## C16 Zr<sub>2</sub>Ni [I4/mcm], -1.5% uniaxial deformation along [100]
PBE results
V/N: 18.4 A^3/atom
experiment: unstrained Zr2Ni (I4/mcm): volume 18.47 Å³/atom (diffraction)

## Al4PAs3 [Amm2], -0.8% biaxial strain in the (001) plane
MACE-MPA-0 (machine-learned potential) results
strain-induced change in total energy: 0.905 meV/atom
average of the two in-plane principal stresses (tension taken as positive): -0.807 GPa

## NbWMo2S8 [Pmm2], -2% biaxial strain in the (010) plane
r2SCAN+D3(BJ) results
longest S bond length in the first coordination shell: 2.440 Å
ε<sub>⊥</sub> (normal to the (010) plane): 0.670 %

## monoclinic Ni<sub>2</sub>GeSi [P2<sub>1</sub>/m]
LDA results
remark: doubtful: it includes the strain energy of another functional's geometry
E<sub>form</sub>: -0.46 eV per atom

## monoclinic GeSi<sub>3</sub>O<sub>8</sub> [C2/m], +2% [001] uniaxial strain, lateral dimensions fixed
PET-MAD-S 1.6 (machine-learned potential) results
strain-induced change in total energy: 3.998 meV/atom
σ<sub>uniaxial</sub> (tensile > 0): 7.552 GPa

## trigonal Zn<sub>8</sub>S<sub>5</sub>Se<sub>3</sub> [P3m1]
HSE03 results
calculated energy gap: 2.45 eV

## trigonal ZrV<sub>2</sub>SSe<sub>5</sub> [P3m1]
PBE+D3(BJ) results
D(E) averaged from about 0.2 eV below to about 0.2 eV above E<sub>F</sub>: 0.430 states/eV per atom
spin polarization ratio near the Fermi energy: 44.60 %
highest spin moment of any atom: 1.064 μ_B

## cubic Zn<sub>3</sub>In [Pm-3m]
LDA results
lowest ω<sub>opt</sub>(Γ) (< 0 if imaginary): 65.24 1/cm

## orthorhombic SnSi<sub>3</sub>O<sub>8</sub> [Cmmm], +1.2% uniaxial deformation along [100]
PET-MAD-S 1.6 (machine-learned potential) results
V/N: 8.9 A^3/atom

## Sr4Al2TaNbO12 [I4/mmm]
PBEsol results
remark: doubtful: it includes the strain energy of another functional's geometry
E<sub>form</sub>: -3.11 eV per atom

## orthorhombic HfTiV<sub>2</sub>O<sub>8</sub> [Imm2]
LDA results
D(E) averaged from about 0.4 eV below to about 0.4 eV above E<sub>F</sub>: 0.369 states/eV per atom
spin polarization ratio near the Fermi energy: 68.14 %
highest spin moment of any atom: 0.746 μ_B

## ZrTiSe2Te2 [P2/m], -1.6% biaxial strain in the (001) plane
PBE+D3(BJ) results
a-axis lattice constant: 6.165 Å
cell length b: 3.617 Å
cell parameter along the c axis: 6.459 Å
mass density: 6.370 g/cm^3
average nearest-neighbor distance: 2.654 Å
shortest Se nearest-neighbour distance: 2.589 Å

## trigonal Sc<sub>4</sub>Mn<sub>7</sub>Al [P-3m1], -2% uniaxial deformation along [11-20]
r2SCAN results
mean lateral strain ε<sub>lat</sub>: 0.721 %

## matlockite (PbFCl) [P4/nmm], at 6 GPa
PBEsol results
relative volume change: -7.932 %

## trigonal Cu<sub>2</sub>InGaO<sub>4</sub> [P-3m1], +2.25% shear, axes [1-100] and [0001]
PBEsol results
remark: without LO-TO splitting
highest-frequency Γ mode without LO–TO splitting: 724 1/cm

## SrIn2Ag [P4/mmm]
PET-OMat-S (machine-learned potential) results
V/N: 26.5 A^3/atom

## rhombohedral MgZn<sub>4</sub>S<sub>3</sub>Se<sub>2</sub> [R3m], -1.2% uniaxial deformation along [1-100]
AM05 results
average electron effective mass: 0.15 m0

## TaNbN2 [P-3m1], +2.4% biaxial strain in the (0001) plane
PET-OMAD-S (machine-learned potential) results
V/N: 10.8 A^3/atom

## wurtzite CdTe [P6<sub>3</sub>mc]
BLYP results
V/N: 38.8 A^3/atom
experiment: CdTe (F-43m): volume 34.01 Å³/atom (diffraction)

## hexagonal MoP [P-6m2], +2.4% (0001) biaxial strain
SevenNet-l3i5 (machine-learned potential) results
strain-induced change in total energy: 14.44 meV/atom
average of the two in-plane principal stresses (tension taken as positive): 6.492 GPa

## rhombohedral Mg<sub>2</sub>TiGeO<sub>6</sub> [R3]
MACE-MPA-0 (machine-learned potential) results
arithmetic mean of the Voigt and Reuss shear moduli: 82.34 GPa
Hill-averaged Young's modulus: 210.4 GPa
stiffness matrix element C11: 311.5 GPa
stiffness matrix element C12: 128.8 GPa
stiffness matrix element C13: 76.35 GPa
stiffness matrix element C33: 252.3 GPa

## tetragonal CePdGa<sub>6</sub> [P4/mmm], -1% (100) biaxial strain
PBEsol results
remark: doubtful: the average over energy may be far from the value at the Fermi level itself, and can even change the other way
D(E) averaged from about 0.2 eV below to about 0.2 eV above E<sub>F</sub>: 0.839 states/eV per atom

## cubic Al<sub>2</sub>PAs [F-43m]
PBEsol results
mass density: 3.064 g/cm^3
average nearest-neighbor distance: 2.397 Å
a-axis lattice constant: 11.15 Å

## hexagonal CaCdGe [P-62m], lattice parameters set to CaCdPb values
PBE results
remark: doubtful
D(E) averaged from about 0.2 eV below to about 0.2 eV above E<sub>F</sub>: 0.191 states/eV per atom

## rhombohedral RuAl<sub>2</sub>B<sub>6</sub> [R-3m]
MACE-MPA-0 (machine-learned potential) results
V/N: 8.4 A^3/atom

## orthorhombic Zr<sub>2</sub>NbC<sub>3</sub> [Immm], lattice parameters set to Ta<sub>2</sub>NbC<sub>3</sub> values
PBE results
D(E) averaged from about 0.2 eV below to about 0.2 eV above E<sub>F</sub>: 0.260 states/eV per atom

## ZrSeTe, sheet
LDA results
vacuum work function: 5.28 eV

## orthorhombic WMo<sub>3</sub>S<sub>8</sub> [Pmm2]
PET-OMAD-S+D3(BJ) (machine-learned potential) results
bulk elastic modulus: 81 GPa

## monoclinic CoPtSi<sub>2</sub> [P2<sub>1</sub>], -2% (001) biaxial strain
MACE-MPA-0 (machine-learned potential) results
V/N: 12.7 A^3/atom

## tetragonal BAlN<sub>2</sub> [P-4m2]
HSE03 results
calculated min. direct gap: 4.145 eV

## rhombohedral Au<sub>2</sub>In<sub>3</sub>Ag [R3m]
PBEsol results
E<sub>form</sub>: -0.18 eV per atom

## antiperovskite Cr<sub>3</sub>GaN [Pm-3m], -2.4% (001) biaxial strain
r2SCAN results
remark: without LO-TO splitting
highest-frequency Γ mode without LO–TO splitting: 802 1/cm